First-principles data

## delta-GaSe
LDA results
theoretical minimum direct band gap: 0.741 eV
expt.: GaSe (P63mc): band gap 3.5 eV (film, 1 layer, 77 K, scanning tunnelling spectroscopy)

## rhombohedral K4ZnSb2 in R-3m, no. 166
PET-OMAD-S+D3(BJ) (machine-learned potential) results
single-crystal elastic constant C44: 2.62 GPa
Poisson's ratio (Hill): 0.358
polycrystalline longitudinal elastic wave velocity v_l: 2.771 km/s
transverse sound velocity v_t of the polycrystalline aggregate: 1.303 km/s
elastic Debye temperature θ_D: 129.4 K

## BaSrSi in Pnma
r²SCAN results
theoretical band-gap energy: 0.16 eV

## W3Si4 in I4/mmm, +2.25% shear strain between [110] and [001]
PET-OMat-S (machine-learned potential) results
remark: without LO-TO splitting
highest optical phonon frequency at Γ: 415 cm-1

## brookite (TiO2), applied [100]–[001] shear of +6.75%
CHGNet 0.3.0 (machine-learned potential) results
lowest Γ-point phonon frequency excluding acoustic modes (imaginary reported as negative): 83.05 cm-1

## rhombohedral CuIrS2 in R-3m, no. 166
optB88-vdW results
atomic volume: 18.8 Å³ per atom

## orthorhombic TaWRu in Amm2, no. 38
r²SCAN results
e-ph coupling constant: 0.845
mean free path l_e of conduction electrons at 300 K: 2.955 nm

## LaPtZn in P-6m2
WC results
average DOS within approximately ±0.2 eV of the Fermi level: 0.647 states/eV per atom
mean Fermi speed: 4.639 10⁵ m/s

## D03 Fe3Al, +2% (001) biaxial strain, out-of-plane dimension fixed
HSE12s results
remark: doubtful: the cells may be in different spin or electronic states, so their differences needn't come from the stated change; without LO-TO splitting
highest optical phonon frequency at Γ: 308 cm-1

## tetragonal Ba2IrO4 in I4/mmm, no. 139, ε_biax = -1% in the (110) plane
HSE12+SOC results
atomic volume: 15.0 Å³ per atom

## orthorhombic HfZr3Au8 in Immm, no. 71
GGA-PBEsol results
bulk modulus: 170 GPa

## cubic PtAlGe in F-43m, no. 216
r²SCAN results
maximum zone-centre phonon frequency ω_max of the modelled cell: 272.2 cm-1

## orthorhombic PdP2S6 in Pmna, no. 53
vdW-DF2 results
atomic volume: 24.3 Å³ per atom

## monoclinic LiVF6 in C2/m, no. 12, -2.4% [001] uniaxial strain
Hartree-Fock results
theoretical band-gap energy: 14.87 eV

## triclinic CuZn2As2O8 in P-1, no. 2
r²SCAN results
heat of formation: -1.40 eV/atom

## monoclinic In2SiGeO7 in P21, no. 4
MACE-MPA-0+D3(BJ) (machine-learned potential) results
remark: doubtful: the cell and its end members may not have kept one structure
alloy formation enthalpy from the P21/c parent compounds In2Si2O7 and In2Ge2O7: 5.202 meV/atom

## cubic ScRuNiSn in F-43m, no. 216
PET-OMat-S (machine-learned potential) results
bulk modulus: 146 GPa

## cubic ScPtCuIn in F-43m, no. 216
MACE-MPA-0 (machine-learned potential) results
bulk modulus: 108 GPa

## tetragonal Sc2AuIn in P4/mmm, no. 123, at 0.5 gigapascals
r²SCAN results
atomic volume: 20.8 Å³ per atom

## CaCoOS in Cmc21, +1.5% shear strain between [010] and [100]
HSE06 results
net magnetization: 0.00 μB/atom

## orthorhombic TaRuIrAl in Pmmm, no. 47
RPA@r²SCAN results
remark: doubtful: it includes the strain energy of another functional's geometry
heat of formation: -0.64 eV/atom

## orthorhombic Mg4SnTe5 in Immm, no. 71
r²SCAN+rVV10 results
remark: doubtful: it includes the strain energy of another functional's geometry
heat of formation: -0.82 eV/atom

## orthorhombic AgCuO2 in Pmna, no. 53
HSEsol+SOC results
remark: doubtful: the run may have ended in a false, metastable or unconverged electronic or spin state
average DOS within approximately ±0.2 eV of the Fermi level: 0.305 states/eV per atom

## trigonal MgH2CdO2Cl2 in P3m1, no. 156
r²SCAN results
heat of formation: -1.62 eV/atom

## MgTe in F-43m, +1.6% biaxial strain in the (001) plane
PET-OMat-S (machine-learned potential) results
average lattice thermal conductivity at 300 K: 16.10 W/mK
lattice contribution to the thermal conductivity normal to the c axis at 300 K: 16.50 W/mK
phonon thermal conductivity along the c-axis at 300 K: 15.31 W/mK
average lattice thermal conductivity of the isotopically pure crystal at 300 K: 16.77 W/mK

## monoclinic HfZrSe2Te2 in Cm, no. 8
r²SCAN+D3(BJ) results
unit-cell parameter a: 14.62 angstrom
b lattice parameter: 3.875 angstrom
c: 6.709 angstrom
crystallographic density D_x: 6.714 g cm⁻³
average nearest-neighbor distance ⟨d_NN⟩: 2.740 angstrom
β angle of the conventional unit cell: 117.3 °

## orthorhombic Ti5Pb in Cmmm, no. 65
r²SCAN results
remark: without LO-TO splitting
highest optical phonon frequency at Γ: 282 cm-1

## trigonal MgSiN2 in P3m1, no. 156, cell parameters taken from MgGeN2
HSEsol results
theoretical minimum direct band gap: 2.308 eV
expt.: MgSiN2 (Pna21): smallest direct gap 6.35 eV (film, optical transmittance)

## tetragonal Zr2Pt2AlSb in I-42d, no. 122, cell parameters taken from Zr2Ni2AlSb
HSE06 results
average nearest-neighbor distance ⟨d_NN⟩: 2.565 angstrom
mean Pt-site bond distance (CN = 8): 2.600 angstrom

## cubic Sc2ZnAl in Fm-3m, no. 225
PET-OMat-S (machine-learned potential) results
atomic volume: 19.2 Å³ per atom

## orthorhombic GaAl5As6 in C222, no. 21
PET-OMAD-S (machine-learned potential) results
elastic Debye temperature θ_D: 355.2 K

## tetragonal Pd5Ni in P4/mmm, no. 123
HISS results
remark: doubtful; without LO-TO splitting
highest optical phonon frequency at Γ: 242 cm-1